Calculated properties

compound, symmetry, case, theory, remark, result, expt.
Mn2IrSn, F-43m, -, PBEsol, not the ground state, largest local magnetic moment (spin contribution) 3.159 μ_B, -
Li2MnSnSe4 (lithium manganese tin selenide), I-4, "+3% biaxial strain in the (001) plane, other dimensions held", PBEsol+U+SOC, -, largest local magnetic moment (spin contribution) 4.583 μ_B; largest single-atom μ_orb (magnitude) 0.006 μ_B, -
CeZrPd2Sb2 (cerium zirconium palladium antimonide), C2/m, -3% uniaxial strain along [11-20], HSE06, -, largest local magnetic moment (spin contribution) 0.987 μ_B, -
Cl5 Cr1 K2 O1, Cm, -, r²SCAN, -, largest local magnetic moment (spin contribution) 1.022 μ_B, -
CsNdO2, R-3m, -, r²SCAN, -, largest local magnetic moment (spin contribution) 2.917 μ_B, -
Mg4 Mn1 Se2 Te3, Imm2, -, r2SCAN+rVV10, not the ground state, largest local magnetic moment (spin contribution) 4.561 μ_B, -
O6 Pb1 Ru1 Te1, P312, -2% biaxial strain in the (0001) plane, HISS, -, largest local magnetic moment (spin contribution) 1.358 μ_B; total energy per atom referenced to zero strain 11.37 meV per atom; ⟨σ∥⟩ (tension positive) -6.506 GPa, -
orthorhombic CuGeO3, Pmma, -1% biaxial strain in the (001) plane, rVV10, not the ground state, largest local magnetic moment (spin contribution) 0.645 μ_B; total energy per atom referenced to zero strain 1.284 meV per atom; ⟨σ∥⟩ (tension positive) -1.684 GPa, -
NiCr2SnO6, R3, -, TASK, -, largest local magnetic moment (spin contribution) 3.108 μ_B, -
MnPtO4 (manganese platinum oxide), P-1, -, rVV10, -, largest local magnetic moment (spin contribution) 2.563 μ_B, -
KSc2FeO6 (potassium scandium iron oxide), R-3, on the lattice of KLa2FeO6, r²SCAN, -, largest local magnetic moment (spin contribution) 2.444 μ_B, -
MgVO3 (magnesium vanadium oxide), Cmcm, +1.6% biaxial strain in the (100) plane, HSE06, -, largest local magnetic moment (spin contribution) 0.790 μ_B; total energy per atom referenced to zero strain 6.110 meV per atom; ⟨σ∥⟩ (tension positive) 4.339 GPa, -
AgCuF6, R-3, "+2.4% biaxial strain in the (11-20) plane, other dimensions held", HSE06, -, largest local magnetic moment (spin contribution) 1.241 μ_B; ⟨σ∥⟩ (tension positive) 2.506 GPa, -
NaTbO2, I41/amd, +0.5% biaxial strain in the (001) plane, HISS, -, largest local magnetic moment (spin contribution) 5.907 μ_B; total energy per atom referenced to zero strain 0.512 meV per atom; ⟨σ∥⟩ (tension positive) 1.209 GPa, -
kesterite Cu2MnSnS4, -, on the lattice of Cu2MgSnS4, r²SCAN, -, largest local magnetic moment (spin contribution) 4.273 μ_B, "unstrained Cu2MnSnS4 (I-42m): ordered moment = 4.28 μB (single crystal, for Mn, 2 K, single-crystal neutron diffraction)"
intermetallic MnFeNiGa, F-43m, at 10 GPa, HSE06, "doubtful: the run may have ended in a false, metastable or unconverged electronic or spin state", largest local magnetic moment (spin contribution) 3.811 μ_B, -